Calculated properties

C3Si5 [C2/c] by DFT-PBE -> conduction-band effective mass 0.29 m₀
tetragonal Hf₂NS [#123] by DFT-PBEsol -> calculated energy gap 0.0 eV
orthorhombic AlB₃N₄ [#44], at 4 GPa by r2SCAN+rVV10 -> a 2.623 angstrom, length of lattice vector b 11.85 angstrom, c lattice constant 4.679 angstrom, density ρ 2.638 g/cm^3, mean nearest-neighbour distance 1.491 angstrom, shortest bond length from N to its first coordination sphere 1.359 angstrom
tetragonal BiCuSeO [#129], at 4 GPa by DFT-PBE -> a 3.913 angstrom, c lattice constant 8.863 angstrom, density ρ 8.992 g/cm^3, mean nearest-neighbour distance 2.416 angstrom, shortest bond length from Cu to its first coordination sphere 2.499 angstrom, largest Cu–ligand distance in the first coordination shell 2.767 angstrom; vs experiment: BiCuSeO (ZrCuSiAs type, P4/nmm) at ambient pressure: density 8.9 g/cm³ (298 K, theoretical density from lattice parameters); BiCuSeO (tetragonal layered, LaFeAsO-type, P4/nmm) at ambient pressure: a = 3.928, c = 8.931 Å (298 K, powder XRD)
rhombohedral intermetallic NiAl [#166], started as C2/m by MEAM (force field) -> elastic modulus C44 119.3 GPa, ΔE relative to the CuPt-type structure 0.000 meV atom⁻¹, Poisson's ratio from the Hill-averaged bulk and shear moduli 0.303, longitudinal acoustic velocity (polycrystalline average) 6.302 km/s, polycrystalline shear wave velocity 3.352 km/s, elastic Debye temperature θD 476.1 K; vs experiment: NiAl (Pm-3m): Poisson's ratio 0.307
monoclinic KNaPt₄Se₃S₃ [#8], -1.6% biaxial strain in the (001) plane by HSE06@PBE -> calculated direct gap Eg,dir 1.845 eV
tetragonal titanium tantalum niobium nitride (TiTaNb₅N₇) [#107] by PET-OMat-S (machine-learned potential) -> cell volume per atom 11 Å^3/atom
rhombohedral platinum chromium oxide (PtCrO₂) [#166] by DFT-PBE (remark: not the ground state) -> density ρ 10.10 g/cm^3, mean nearest-neighbour distance 1.994 angstrom, a 2.952 angstrom, c lattice constant 18.25 angstrom, ⟨d⟩ from the Pt site to its 2 NNs 2.029 angstrom
Mg2ZnCdO4 [P-4m2], +2% uniaxial strain along [110], other dimensions held by PBE+D3 (remark: doubtful) -> hole conductivity effective mass (directional harmonic mean) 0.681 m₀
Pb3ZrHf2O9 [P4/mmm] by DFT-PBEsol -> calculated energy gap 2.3 eV
tetragonal Na₂Mn₂AsP [#99] by DFT-PBE (remark: not the ground state) -> DOS near EF (about ±0.2 eV) 0.617 states/eV per atom, degree of spin polarisation around EF -7.41 %, max. atomic spin moment ms 1.733 μB
trigonal cesium scandium molybdenum oxide (CsScMo₂O₈) [#164] by HSEsol -> calculated direct gap Eg,dir 5.076 eV
rhombohedral NaLiTaNbO₆ [#146], +1% uniaxial strain along [1-100], other dimensions held by DFT-PBE (remark: doubtful) -> hole conductivity effective mass (directional harmonic mean) 3.229 m₀
FeSi-type RuSi, +1.2% biaxial strain in the (001) plane by DFT-PBEsol -> cell volume per atom 13 Å^3/atom
rhombohedral scandium bismuth aluminum oxide (ScBiAl₂O₆) [#146], +1% biaxial strain in the (0001) plane by hybrid DFT (HSE06) -> calculated direct gap Eg,dir 4.243 eV
orthorhombic Sn₂AsBr [#38], at 1.5 GPa by r2SCAN+rVV10 -> cell volume per atom 26 Å^3/atom
cubic yttrium boride (YB₆) [#221], +1.5% biaxial strain in the (111) plane by DFT-PBEsol -> DOS near EF (about ±0.2 eV) 0.121 states/eV per atom, strain-induced change in total energy 2.121 meV atom⁻¹, average of the two in-plane principal stresses (tension taken as positive) 2.702 GPa
GaGe [F-43m], on the lattice of SnGe by MACE-MPA-0 (machine-learned potential) -> bulk modulus 21 GPa
tetragonal intermetallic Fe₅Co₄Pd [#123] by DFT (LDA) -> formation energy from the elements 0.0 eV/atom
cobalt chloride (CoCl₂), 2D slab, +2.4% biaxial strain in its plane by hybrid DFT (HSE06) -> ionisation energy 8.3 eV
monoclinic scandium yttrium lutetium oxide (Sc₂YLuO₆) [#6] by PBE0 -> calculated energy gap 5.5 eV
monoclinic copper aluminum molybdenum oxide (CuAlMo₂O₈) [#3] by DFT-PBE -> cell volume per atom 11 Å^3/atom
TaWAl6 [P4/mmm] by DFT-PBEsol -> softest optical mode frequency at q = 0 (negative if unstable) 104.6 cm^-1
orthorhombic tantalum niobium oxide (Ta₃NbO₁₀) [#38], at 1.5 GPa by DFT-PBEsol (remark: without LO-TO splitting) -> highest-frequency Γ mode without LO–TO splitting 1015 cm^-1